DFT results

TaTi3C2Al2 (Pmm2, orthorhombic); r2SCAN; mean atomic volume: 15 Å³ per atom
Ca6Y2O (Fm-3m, cubic); PBEsol; mean atomic volume: 32 Å³ per atom
TaTi3Si4C8 (R3m, rhombohedral), at 4 GPa; r2SCAN; mean atomic volume: 12 Å³ per atom
SrS3 (Aea2), -1.2% biaxial strain in the (001) plane; SevenNet-l3i5 (machine-learned potential) (remark: doubtful: it relaxed to a cell whose proportions differ from the given one's by over 8%); mean atomic volume: 26 Å³ per atom
ZrTiPd2Si2 (R3m, rhombohedral); PBEsol; mean atomic volume: 17 Å³ per atom
wurtzite zinc sulfide (P63mc, hexagonal), wurtzite starting geometry; LDA; mean atomic volume: 19 Å³ per atom; vs measured: volume 19.81 Å³/atom (diffraction)
Ca3Cd2As4 (C2/m); r2SCAN; mean atomic volume: 24 Å³ per atom
C2H6N10O2 (P-1, triclinic), (001) biaxial strain, ε = +1%; r2SCAN+D4; mean atomic volume: 9 Å³ per atom; vs measured: unstrained C2H6N10O2 (P-1): volume 8.77 Å³/atom (298 K, diffraction)
LuNiAl2 (Cmcm); PBEsol; mean atomic volume: 17 Å³ per atom
BaIrPtO6 (P312, trigonal), (0001) biaxial strain, ε = +1%; r2SCAN; mean atomic volume: 16 Å³ per atom
Na2TaBr6 (Fm-3m, cubic); LDA; mean atomic volume: 27 Å³ per atom
Cu2ZnGeTe4 (I-42m, tetragonal); vdW-DF-cx; mean atomic volume: 27 Å³ per atom
ullmannite-type IrBiSe, uniaxial [111] strain of -1.6%; PBEsol; mean atomic volume: 21 Å³ per atom
Cu2TiSe2Te (Imm2); PET-MAD-S 1.6 (machine-learned potential); mean atomic volume: 23 Å³ per atom
Mg3Cd2ZnSe6 (P-4m2); LDA; mean atomic volume: 26 Å³ per atom
Ca2Ga2O5 (Ima2, orthorhombic), (001) biaxial strain, ε = -1%; r2SCAN; mean atomic volume: 12 Å³ per atom
NaLiScSbS4 (P2/m, monoclinic); HSE06; mean atomic volume: 20 Å³ per atom
Zr4O2SbS (P-6m2, hexagonal); r2SCAN; mean atomic volume: 16 Å³ per atom
Nb5Pt (C2/m, monoclinic); WC; mean atomic volume: 17 Å³ per atom
InGa7Te3Se5 (P3m1, trigonal), (0001) biaxial strain, ε = +1.5%; r2SCAN+D3(BJ); mean atomic volume: 28 Å³ per atom
VNiGa (P63/mmc, hexagonal); PBEsol; mean atomic volume: 12 Å³ per atom
Y8C2BiSb3 (Amm2, orthorhombic); r2SCAN; mean atomic volume: 26 Å³ per atom
In2Ga2Al2SbN5 (C2); PET-MAD-S 1.6 (machine-learned potential); mean atomic volume: 15 Å³ per atom
Ta3AgAu (Fmm2), I4mm order; EAM (force field) (remark: doubtful: it relaxed to a cell whose proportions differ from the given one's by over 8%); mean atomic volume: 18 Å³ per atom
MoCu3Te4 (P-43m, cubic); r2SCAN; mean atomic volume: 26 Å³ per atom
C8H6O2 (P21/c); r2SCAN+D3(BJ) (remark: doubtful: the cell may not be fully relaxed); mean atomic volume: 10 Å³ per atom
Sn4GeSi3 (P3m1); MACE-MPA-0 (machine-learned potential); mean atomic volume: 28 Å³ per atom
In5BP6 (C2/m, monoclinic), at 5 GPa; PBEsol; mean atomic volume: 18 Å³ per atom
CClN (I4mm, tetragonal), at 4.5 GPa; SevenNet-0+D3(BJ) (machine-learned potential); mean atomic volume: 16 Å³ per atom; vs measured: CClN (Pmmn) at ambient pressure: volume 21.63 Å³/atom (diffraction)
β-MoB (Cmcm), +0.8% uniaxial strain along [010]; HSE06; mean atomic volume: 10 Å³ per atom; vs measured: unstrained MoB (I41/amd): volume 10.23 Å³/atom (diffraction)
Ba2LaBiO6 (C2/m, monoclinic); SevenNet-0 (machine-learned potential); mean atomic volume: 18 Å³ per atom
In3AlNSb3 (P3m1); MACE-MPA-0 (machine-learned potential); mean atomic volume: 29 Å³ per atom